BaC2 (No. 191) was studied in PET-MAD-S 1.6 (machine-learned potential), where its volume equals 12.4 Å³/atom.
Within rSCAN, a free-standing 2D crystal of Cl3Fe (remark: not the ground state) is found to have a largest spin moment on one atom of 3.954 μB.
Within DFT-LDA, IrO4Ti (No. 65) is found to have a density of states within about 0.2 eV of the Fermi level of 0.348 states/eV per atom.
AgNiZn (No. 189) was studied in GGA-PBEsol, where its density equals 9.226 g/cm³, its mean distance to the nearest neighbour equals 2.465 Å, its lattice constant a equals 6.154 Å, its lattice constant c equals 3.819 Å and its mean distance from the Ag site to its 11 nearest neighbours equals 2.790 Å.
Within PBE+D3(BJ), BiSe4V (No. 187) ((0001) biaxial strain, ε = +1.5%) is found to have a magnetic moment of 0.17 μB/atom.
FeMn5Sn2 (No. 38) ((010) biaxial strain, ε = +1.2%) was studied in GGA-PBE, where its density of states within about 0.2 eV of the Fermi level equals 0.869 states/eV per atom, its spin polarisation near the Fermi level equals 7.41 %, its largest spin moment on one atom equals 1.825 μB, its energy relative to the unstrained cell equals 3.425 meV/atom and its mean in-plane stress, positive in tension equals 3.263 GPa.
CdHg2Te5Zn2 (No. 44) (under uniaxial strain of +1.5% in the [100] direction) was studied in r2SCANh, where its calculated smallest direct gap equals 1.035 eV.
Co4LuY (No. 216) (FM ordering) was studied in GGA-PBE, where its lattice constant a equals 7.114 Å, its density equals 9.216 g/cm³ and its mean distance to the nearest neighbour equals 2.654 Å.
FeMnPdPt (No. 47) was studied in TPSS (remark: not the ground state), where its magnetic moment equals 1.85 μB/atom.
Experiment gives Br6Cs2Pd (Fm-3m) a highest zone-centre phonon of 255 cm⁻¹ (powder, far-infrared ATR peak). Within GGA-PBEsol, vacancy-ordered double perovskite Br6Cs2Pd (remark: without LO-TO splitting) is found to have a highest zone-center phonon of 256 cm-1.
When unstrained BeO (bromellite, P63mc) is measured, the band gap is 10.2 eV. Within HSE06@PBE, wurtzite BeO (No. 186) (+1% equibiaxial strain in (0001), other strain components zero) is found to have a calculated smallest direct gap of 9.253 eV.
Within SevenNet-0 (machine-learned potential), CoRuV4 (No. 123) is found to have a volume of 15.0 Å³/atom.
CNTa2 (No. 129) ((100) biaxial strain, ε = +3%) was studied in WC, where its density of states within about 0.2 eV of the Fermi level equals 0.379 states/eV per atom, its energy relative to the unstrained cell equals 34.85 meV/atom and its mean in-plane stress, positive in tension equals 16.22 GPa.
Experiment gives CsAuI3 (I4/mmm) a band gap of 1.31 eV (mixed-valence double perovskite, direct). tetragonal CsAuI3 (I4/mmm) was studied in r2SCAN meta-GGA, where its calculated smallest direct gap equals 0.830 eV.
ordered Ga0.25Sc0.75N (No. 215) (at the lattice parameters of GaY3N4) was studied in PET-OMAD-S (machine-learned potential), where its shear modulus (Hill average) equals 48.50 GPa, its Young's modulus (Hill average) equals 117.1 GPa, its elastic constant C11 equals 119.5 GPa, its elastic constant C12 equals 40.12 GPa and its elastic constant C44 equals 55.46 GPa.
Within r2SCAN+rVV10, MoSSe (No. 187) (under uniaxial strain of -1.5% in the [11-20] direction) is found to have a hole mass (harmonic mean over directions) of 0.778 m_e.
Within B3PW91, Ba2SeS (P4/mmm) (+3.6% biaxial strain in the (001) plane, other dimensions held) is found to have a calculated band gap of 3.43 eV.
Within GGA-PBE, Co2CuNi (No. 166) is found to have a Drude plasma energy (along c) of 5.577 eV, a resistivity times mean free path, ρλ (mean over directions) of 6.444 10⁻¹⁶ Ω m², a resistivity times mean free path, ρλ (in the basal plane) of 5.523 10⁻¹⁶ Ω m² and a resistivity times mean free path, ρλ (along c) of 9.667 10⁻¹⁶ Ω m².
Within GGA-PBEsol, BaO6PbZr2 (No. 38) is found to have a volume of 14.6 Å³/atom.
Within r2SCAN meta-GGA, GeO6SiTi (No. 3) (uniaxial strain ∥ [010]: -3%, transverse dimensions constant) is found to have a mean distance to the nearest neighbour of 1.665 Å, a shortest distance from Si to its first shell of neighbours of 1.603 Å and a longest distance from Si to its first shell of neighbours of 1.609 Å.
Li6BiAs (P4/mmm) was studied in DFT-LDA, where its elastic constant C13 equals 29.30 GPa, its elastic constant C33 equals 60.53 GPa, its elastic constant C44 equals 53.97 GPa, its Poisson's ratio (Hill average) equals 0.176, its longitudinal speed of sound in a polycrystal equals 4.383 km/s and its transverse speed of sound in a polycrystal equals 2.748 km/s.
Within r2SCAN meta-GGA, ordered InP0.375As0.625 (No. 6) (ordering with Pm symmetry, 46% of pairs unlike) is found to have a formation energy of -0.38 eV/atom.
Within GGA-PBEsol, O9Pb3Ti2Zr (No. 6) (under uniaxial strain of -0.8% in the [001] direction) is found to have a calculated smallest direct gap of 2.256 eV.
Within r2SCAN+rVV10, AlMn2Nb (No. 225) (spin-unpolarized) is found to have a density of states within about 0.4 eV of the Fermi level of 1.347 states/eV per atom.
CdMg3O8Zn4 (No. 6) was studied in GGA-PBEsol, where its electron effective mass equals 0.20 m_e.
Within DFT-LDA, ClHg (No. 221) (remark: doubtful: it includes the strain energy of another functional's geometry) is found to have an energy relative to the I4/mmm structure of 428.3 meV/atom.
CrH2Sc (No. 47) (under uniaxial strain of -1% in the [001] direction) was studied in GGA-PBEsol (remark: without LO-TO splitting), where its highest zone-center phonon equals 1465 cm-1.
CoLu4Sn8 (No. 25) was studied in GGA-PBE, where its formation energy equals -0.43 eV/atom.
CoGeNiSi (No. 26) was studied in GGA-PBE, where its longest distance from Ni to its first shell of neighbours equals 2.800 Å.
Within SevenNet-l3i5 (machine-learned potential), ordered Ga0.625Al0.375N (No. 8) is found to have a volume of 11.3 Å³/atom.
A free-standing 2D crystal of HfSe2SnTe2 was studied in WC (remark: doubtful: it includes the strain energy of another functional's geometry), where its formation energy equals -0.59 eV/atom.
Within revPBE, CNTi2 (No. 123) (under uniaxial strain of +1.6% in the [100] direction) is found to have a density of states within about 0.2 eV of the Fermi level of 0.331 states/eV per atom, a mean Fermi velocity of 5.814 10⁵ m/s, an energy relative to the unstrained cell of 3.575 meV/atom and a uniaxial stress, positive in tension of 6.971 GPa.